CeB6 (Pm-3m): theory against experiment

C12
- calculated, rev-vdW-DF2: 17.8 GPa
- calculated, optB86b-vdW: 17.6 GPa
- calculated, PBE+D3: 12.7 GPa
- calculated, vdW-DF-cx: 17.2 GPa
- calculated, BLYP: 13.8 GPa
- calculated, vdW-DF3-opt2: 17.8 GPa
- calculated, r²SCAN: 13.94 GPa
- calculated, optB88-vdW: 16.1 GPa
- calculated, revPBE: 11.8 GPa
- calculated, GGA-PBEsol: 16.8 GPa
- calculated, LDA: 19.6 GPa
- calculated, GGA-PBE: 13.4 GPa
- calculated, RPBE: 11.5 GPa
- calculated, vdW-DF2: 18.3 GPa
- expt.: 16 GPa (single crystal, 200 K, ultrasonic)

Density
- calculated, GGA-PBE: 4.877 g/cm³
- calculated, GGA-PBEsol: 4.974 g/cm³
- calculated, r²SCAN: 4.84 g/cm³
- expt.: 4.87 g/cm³ (298 K)
- expt.: 4.79 g/cm³ (cubic)

Bulk modulus
- calculated, revPBE+D3: 175 GPa
- calculated, PET-OMat, Reuss's bound at 300 K, on a structure that the potential relaxed and DFT didn't: 161 GPa
- calculated, LDA: 187.8 GPa
- calculated, PBEsol, Reuss's bound at 300 K, on the crystal relaxed again in that: 169 GPa
- calculated, vdW-DF-cx: 174 GPa
- calculated, BLYP: 159 GPa
- calculated, PBE+D3: 176 GPa
- calculated, GGA-PBE: 169 GPa
- calculated, MACE-MPA-0 (machine-learned potential): 185.5 GPa
- calculated, revPBE: 163 GPa
- calculated, BEEF-vdW: 166 GPa
- calculated, AM05: 179 GPa
- calculated, r²SCAN: 177.3 GPa
- calculated, GGA-PBEsol: 179 GPa
- expt.: 167 GPa (simple cubic hexaboride, powder, 15 K, synchrotron x-ray diffraction)

Highest zone-center phonon (calculated without LO-TO splitting)
- calculated, GGA-PBEsol: 1343 cm⁻¹
- calculated, SevenNet-l3i5 (machine-learned potential): 1365 cm⁻¹
- calculated, MACE-MPA-0 (machine-learned potential): 1317 cm⁻¹
- calculated, GGA-PBE: 1298 cm⁻¹
- calculated, r²SCAN: 1300 cm⁻¹
- calculated, PET-OMat-S (machine-learned potential): 1293 cm⁻¹
- expt.: 1271 cm⁻¹ (single crystal, 300 K, Raman scattering)

Volume
- calculated, SCAN: 9.98 Å³/atom
- calculated, LDA: 9.54 Å³/atom
- calculated, rev-vdW-DF2: 9.9 Å³/atom
- calculated, r²SCAN: 10.04 Å³/atom
- calculated, GGA-PBEsol: 9.774 Å³/atom
- calculated, HSE06: 10.03 Å³/atom
- calculated, PET-OMat-S (machine-learned potential): 9.996 Å³/atom
- calculated, GGA-PBE: 9.971 Å³/atom
- calculated, optB88-vdW: 10.01 Å³/atom
- calculated, optB86b-vdW: 9.93 Å³/atom
- calculated, PBE0: 10.02 Å³/atom
- calculated, r²SCANh: 10.08 Å³/atom
- calculated, r²SCAN+D3: 9.93 Å³/atom
- calculated, BLYP: 10.25 Å³/atom
- expt.: 10.12 Å³/atom (165 K, diffraction)
- expt.: 10.16 Å³/atom (338 K, diffraction)
- expt.: 10.11 Å³/atom (100 K, diffraction)
- expt.: 10.14 Å³/atom (298 K, diffraction)

C11
- calculated, optB88-vdW: 474 GPa
- calculated, LDA: 523.8 GPa
- calculated, PBE+D3: 501 GPa
- calculated, vdW-DF-cx: 488 GPa
- calculated, MACE-MPA-0 (machine-learned potential): 392.9 GPa
- calculated, vdW-DF2: 440 GPa
- calculated, rev-vdW-DF2: 489 GPa
- calculated, AM05: 503 GPa
- calculated, BLYP: 451 GPa
- calculated, vdW-DF3-opt2: 492 GPa
- calculated, rVV10: 481 GPa
- calculated, GGA-PBEsol: 503 GPa
- calculated, r²SCAN: 504.1 GPa
- calculated, GGA-PBE: 480 GPa
- expt.: 473 GPa (CsCl-type)
- expt.: 472 GPa (experiment of Nakamura et al. 1994)
- expt.: 508 GPa (CsCl-type)

Debye temperature
- calculated, vdW-DF-cx: 732 K
- calculated, LDA: 750 K
- calculated, BEEF-vdW: 755 K
- calculated, optB86b-vdW: 739 K
- calculated, PBE+D3: 738 K
- calculated, MACE-MPA-0 (machine-learned potential): 639.9 K
- calculated, rVV10: 727 K
- calculated, GGA-PBEsol: 731 K
- calculated, r²SCAN: 789.9 K
- calculated, AM05: 729 K
- calculated, rev-vdW-DF2: 744 K
- calculated, RPBE: 716 K
- calculated, vdW-DF3-opt2: 745 K
- calculated, GGA-PBE: 727 K
- expt.: 520 K (diffraction, x-ray)
- expt.: 381 K (298 K, from elastic constants, derived from measured elastic constants)
- expt.: 390 K